cubic Rh₂CuGa [Fm3̄m, cubic] | r2SCAN | single-crystal elastic constant C44 119.8 GPa | Poisson's ratio (Voigt–Reuss–Hill average) 0.328 | polycrystalline longitudinal elastic wave velocity v_l 5.511 km s⁻¹ | transverse sound velocity v_t of the polycrystalline aggregate 2.791 km s⁻¹ | Debye temperature (elastic) 395.0 K
orthorhombic HfSi₂C₃ [Pmm2, orthorhombic] | r2SCAN | calculated smallest direct gap 1.341 eV
tetragonal CdY₂Ag [P4/mmm, tetragonal], -2.4% biaxial strain in the (001) plane | PBEsol | calculated energy gap 0.0 eV
tetragonal CuAlS₂ [P4̄m2, tetragonal], at 9 GPa | PET-MAD-S 1.6+D3(BJ) (machine-learned potential) | cell volume per atom 17 Å³ per atom; vs measured: CuAlS2 (I-42d) at ambient pressure: volume 18.38 Å³/atom (diffraction)
orthorhombic ordered Mg₀.₂Hg₀.₄Zn₀.₄S [Imm2, orthorhombic] | DD-RSH-CAM | calculated smallest direct gap 2.156 eV
tetragonal Ba₂Cu₂CoO₂S₂ [I4/mmm, tetragonal], at 3 GPa | EV93 | total magnetic moment per atom 0.2 μ_B/atom
rhombohedral NaAg₂ScCl₆ [R3̄, rhombohedral], +2% uniaxial strain along [1-100] | r2SCAN | ε_s 10
tetragonal Hf₃PdAg₂ [P4/mmm, tetragonal] | r2SCAN | mean density of states in a window of roughly ±0.2 eV centred on E_F 1.066 states/eV per atom | intraband plasma frequency ω_p (isotropic average) 4.463 eV | free-carrier plasma energy in the ab plane 4.760 eV | c-axis Drude plasma frequency 3.802 eV | ρ × λ (directional average) 9.706 10⁻¹⁶ Ω m² | basal-plane resistivity scaling figure of merit (ρ_0λ) 8.578 10⁻¹⁶ Ω m²
Sr2ZnAl6 [C2/m] | HSE06 | calculated energy gap 0.0 eV
orthorhombic W₃Zn₂CdAl₆ [Fmmm, orthorhombic] | HSE12 | mean density of states in a window of roughly ±0.4 eV centred on E_F 0.055 states/eV per atom
cubic Li₂IrIn [F4̄3m, cubic] | BEEF-vdW | enthalpy of formation -0.3 eV per atom
Mg4ScAg3 [Im-3m] | SCAN | mean density of states in a window of roughly ±0.4 eV centred on E_F 0.597 states/eV per atom
ZrZnGa [C2/m] | r2SCAN | room-temperature resistivity 27 μΩ-cm
orthorhombic WCrMo [Fmm2, orthorhombic] | rev-vdW-DF2 (remark: doubtful: it includes the strain energy of another functional's geometry) | WCr₂–WMo₂ mixing energy (I4/mmm endmembers as reference) 36.30 meV atom⁻¹
hexagonal Ti₆InSn [P6̄m2, hexagonal] | LDA | enthalpy of formation -0.3 eV per atom
Fe2Ga2S5 [P-3m1], -1.2% uniaxial strain along [11-20] | optB86b-vdW (remark: not the ground state) | mean density of states in a window of roughly ±0.2 eV centred on E_F 0.859 states/eV per atom | electron spin polarization in an energy window around E_F -63.89 % | maximum site-projected spin moment 3.234 μB
orthorhombic LaRhPt [Imma, orthorhombic] | r2SCAN+SOC | mean density of states in a window of roughly ±0.2 eV centred on E_F 0.616 states/eV per atom
tetragonal Zn₅AgSi [P4/mmm, tetragonal] | HISS | calculated energy gap 0.0 eV
Mg3ZrTi2Pd6 [Immm] | PBEsol | enthalpy of formation -0.6 eV per atom
Y3GaO6 [Cmc21], at 12 GPa | r2SCAN | lowest zone-centre optic mode frequency (negative when imaginary) 96.52 cm^-1
tetragonal Mg₂ScAg [P4mm, tetragonal] | r2SCAN | phonon resistivity ρ_ph perpendicular to c at T = 300 K 15.35 μΩ-cm | c-axis resistivity due to electron-phonon scattering at 300 K 15.84 μΩ-cm | EPC constant λ 0.277 | electron mean free path at 300 K 9.518 nm
Ta4AlGa3B4 [Cm] | MACE-MPA-0 (machine-learned potential) | cell volume per atom 13 Å³ per atom
tetragonal Sr₄PbTe₅ [I4/m, tetragonal] | rev-vdW-DF2 (remark: doubtful: it includes the strain energy of another functional's geometry) | enthalpy of formation -1.5 eV per atom
Mo4S5Se3 [Cm] | rVV10 | cell volume per atom 20 Å³ per atom
tetragonal Pd₂CuGa [P4/mmm, tetragonal] | PET-OMat-S (machine-learned potential) | compression modulus 148 GPa
GaAs, +2% biaxial strain in the (110) plane, other dimensions held | HSE06 | calculated smallest direct gap 0.958 eV; vs measured: unstrained GaAs (F-43m): band gap 1.42 eV (300 K, bulk)
gray Se, +1.12% shear strain between [0001] and [1-100] | LDA (VWN) | calculated energy gap 0.7 eV; vs measured: unstrained Se (hexagonal, P3121): band gap 1.74 eV (300 K, direct)
trigonal Zn₅CdTe₆ [P31m, trigonal] | PET-OMAD-S (machine-learned potential) | enthalpy of formation -0.4 eV per atom
rhombohedral CaLaTeSe [R3m, rhombohedral] | HSE06 (remark: doubtful: it includes the strain energy of another functional's geometry) | enthalpy of formation -2.0 eV per atom
cubic MnTiF₆ [Fm3̄m, cubic] | PET-OMat-S (machine-learned potential) (remark: without LO-TO splitting) | maximum zone-center phonon frequency (no LO-TO splitting) 617 cm^-1
tetragonal MnAl [P4/mmm, tetragonal], at 5 GPa | r2SCAN (remark: doubtful) | lowest zone-centre optic mode frequency (negative when imaginary) 330.9 cm^-1
CuPt4Al5 [P4/m] | TPSS | mean density of states in a window of roughly ±0.2 eV centred on E_F 0.315 states/eV per atom